Benchmark for InBr3 (C2/m)

Volume. Measurements give 30.33 Å³/atom (diffraction). Calculations give 37.77 Å³/atom with PBE, 43.03 Å³/atom with RPBE, 31.34 Å³/atom with r²SCAN+D3, 36.66 Å³/atom with HSE06, 31.68 Å³/atom with r²SCAN+D4, 37.82 Å³/atom with MACE-MPA-0 (a learned potential that was trained on PBE), at its own relaxed structure and not DFT's, 36.63 Å³/atom with PBE0, 33.09 Å³/atom with r²SCAN, 29.15 Å³/atom with LDA, 31.1 Å³/atom with PET-MAD-S 1.6+D3(BJ) (machine-learned potential), 32.61 Å³/atom with PBEsol, 30.85 Å³/atom with revPBE+D3, 35.16 Å³/atom with BEEF-vdW and 31.49 Å³/atom with SevenNet-l3i5+D3(BJ) (machine-learned potential).

Density. In the lab it is 4.74 g/cm³ (monoclinic) and 4.75 g/cm³. Calculations give 4.675 g/cm³ with PBE+D3(BJ), 4.76 g/cm³ with r²SCAN+rVV10, 4.498 g/cm³ with HSE06+D3, 4.69 g/cm³ with vdW-DF-cx and 4.703 g/cm³ with r²SCAN+D3(BJ).

Formation energy. Experiment gives -97.2 kcal/mol, or -1.05 eV/atom (formation enthalpy, 298 K), -429 kJ/mol, or -1.11 eV/atom (formation enthalpy, 298 K) and -411.1 kJ/mol, or -1.065 eV/atom (formation enthalpy, 298 K). Calculations give -0.825 eV/atom with vdW-DF-cx, -1.22 eV/atom with r²SCAN+D4, -1.024 eV/atom with r²SCAN, -0.976 eV/atom with HSE06, -1.228 eV/atom with r²SCAN+D3(BJ), -0.844 eV/atom with PBE, -0.84 eV/atom with RPBE, -0.982 eV/atom with PBE0, -1.007 eV/atom with r²SCAN+rVV10, -1.152 eV/atom with LDA, -1.015 eV/atom with r²SCAN+D3, -0.852 eV/atom with PET-OMat (a learned potential that was trained on PBE), at its own relaxed structure and not DFT's, -0.829 eV/atom with PBEsol and -1.017 eV/atom with PET-MAD (a learned potential that was trained on r²SCAN), at its own relaxed structure and not DFT's.